L12 ScAl3 (Pm-3m) by r2SCAN+SOC => C44 80.16 GPa, Poisson's ratio νH in the Hill approximation 0.175, polycrystalline longitudinal sound velocity 8.032 km/s, transverse wave speed cT in a polycrystalline solid 5.039 km/s, Debye characteristic temperature from elastic data 641.8 K; vs lab value: Poisson's ratio 0.201
PbSi5Ge4C2 (Cm) by LDA => density of states N(E) averaged over approximately EF ± 0.4 eV 0.114 states/eV per atom
TiWO5 (I4mm) by PBE => cell volume per atom 17.8 Å³ per atom
Ca2SnGeF8 (P4mm) by HSE06@PBE => theoretical smallest direct gap 4.687 eV
ordered W0.5Mo0.5Te2 (Cm) by rev-vdW-DF2 => unit-cell parameter a 14.28 Å, lattice parameter b 3.542 Å, unit-cell parameter c 6.134 Å, density 8.548 g/cm³, average nearest-neighbor distance 2.733 Å, conventional unit cell angle β 98.25 deg
Ta3W2Ru5 (P2/m) by r2SCAN => theoretical band-gap energy 0.00 eV
ZrNbN2 (P-6m2) by PET-OMat-S (machine-learned potential) => cell volume per atom 11.5 Å³ per atom
ordered Mg0.5Zn0.5O (Pmc2_1) by r2SCAN => unit-cell parameter a 3.265 Å, lattice parameter b 5.614 Å, unit-cell parameter c 5.153 Å, density 4.279 g/cm³, average nearest-neighbor distance 1.965 Å, minimum first-shell distance around Mg 1.959 Å
ordered Si0.5Ge0.5 (P3m1), +1% uniaxial deformation along [1-100] by Tersoff (force field) => cell volume per atom 21.4 Å³ per atom
SI2 (P42/mnm) by LDA => cell volume per atom 32.4 Å³ per atom
ordered InAs0.8Sb0.2 (Cm) by MACE-MPA-0 (machine-learned potential) => cell volume per atom 30.9 Å³ per atom
LiCo3C (Pm-3m), spins ferromagnetic by PBE => unit-cell parameter a 3.734 Å, density 6.245 g/cm³, average nearest-neighbor distance 2.022 Å
RhNi2 (P-3m1) by PBEsol => net magnetic moment μ 0.62 μ_B/atom
ordered RuGe0.75Si0.25 (R3), -1.5% (0001) biaxial strain by PET-MAD-S 1.6+D3(BJ) (machine-learned potential) => cell volume per atom 13.6 Å³ per atom
T′-neodymium copper oxide, -3% biaxial (001) strain at constant perpendicular cell length by PBE => net magnetic moment μ 0.81 μ_B/atom
rutile germanium oxide, -2.4% uniaxial deformation along [001] by PBE0@PBE => theoretical smallest direct gap 4.461 eV; vs lab value: unstrained GeO2 (rutile, P42/mnm): band gap 4.6 eV
Sr3Ti2SnO9 (P4/mmm), -2.4% uniaxial deformation along [100] by MACE-MPA-0 (machine-learned potential) => cell volume per atom 12.6 Å³ per atom
Ga2AlN3 (Cm), +1.5% biaxial (001) strain at constant perpendicular cell length by HSE06@PBE => theoretical band-gap energy 3.63 eV; vs lab value: Ga2AlN3 (alloy, P63mc): band gap 4.09 eV (film, photoluminescence peak)
GeSe, sheet, +1.5% biaxial strain in its plane by AM05 => VBM depth below vacuum 4.73 eV
ordered CdS0.5Se0.5 (R3m), -2% (0001) biaxial strain by PBEsol => unit-cell parameter a 4.128 Å, unit-cell parameter c 21.05 Å, density 5.386 g/cm³, average nearest-neighbor distance 2.538 Å, minimum first-shell distance around Cd 2.512 Å, distance from cadmium to the furthest atom in its first coordination sphere 2.626 Å
Li2TaNbO6 (R-3) by LDA => theoretical smallest direct gap 2.873 eV
HfSSe (C2/m), pressurized to 3 GPa by PET-MAD-S 1.6+D3(BJ) (machine-learned potential) => lowest q = 0 optical phonon frequency ν_opt (minus sign if imaginary) 57.30 cm-1
NiNbS4 (P-6m2), +1.2% (0001) biaxial strain by PBE => density of states N(E) averaged over approximately EF ± 0.2 eV 0.527 states/eV per atom
Pb2SnTiO6 (R3m), -0.8% uniaxial strain along [0001] by PBE => cell volume per atom 13.4 Å³ per atom
Ca2SnTiO6 (Pmm2) by SevenNet-l3i5 (machine-learned potential) => cell volume per atom 13.0 Å³ per atom
WMo2N3 (P-6m2) by PBEsol => cell volume per atom 9.8 Å³ per atom
YSc2In2N5 (Imm2), +1.6% biaxial strain in the (001) plane by PBE => cell volume per atom 13.2 Å³ per atom
ordered Cd0.5Zn0.5Te (P3m1) by r2SCAN+D3(BJ) => C33 91.29 GPa, C44 15.09 GPa, Poisson's ratio νH in the Hill approximation 0.324, polycrystalline longitudinal sound velocity 3.481 km/s, transverse wave speed cT in a polycrystalline solid 1.775 km/s, Debye characteristic temperature from elastic data 188.4 K
ordered W0.5Mo0.5O3 (P2_1/m), P21/m ordered phase, 33% dissimilar pairs by LDA (remark: doubtful: it includes the strain energy of another functional's geometry) => E − E(P21/m order, 0% unlike pairs) -0.369 meV per atom
diaboleite (H4Pb2CuO4Cl2), -1% (001) biaxial strain by PBEsol => average of the two in-plane principal stresses (tension taken as positive) -1.028 GPa
HfZr3N4 (C2/m), +1.6% uniaxial strain along [010] by r2SCAN => unit-cell parameter a 10.66 Å, lattice parameter b 3.280 Å, unit-cell parameter c 5.580 Å, density 8.780 g/cm³, average nearest-neighbor distance 2.261 Å, minimum first-shell distance around Zr 2.290 Å
B6N5P (R32) by rev-vdW-DF2 => hole effective mass (harmonic mean over directions) 0.462 mₑ